{"compound": "Mn2FeGa", "space_group": "P4/mmm", "method": "GGA-PBEsol", "net magnetic moment μ [μB per atom]": 1.40, "lab value": "Mn2FeGa (tetragonal Heusler (D0_22-type), I4/mmm): saturation moment per atom = 0.1775 μB (5 K, magnetometry)"}
{"compound": "Mn6C", "space_group": "P-31m", "method": "DFT-LDA", "E_form [eV/atom]": -0.05}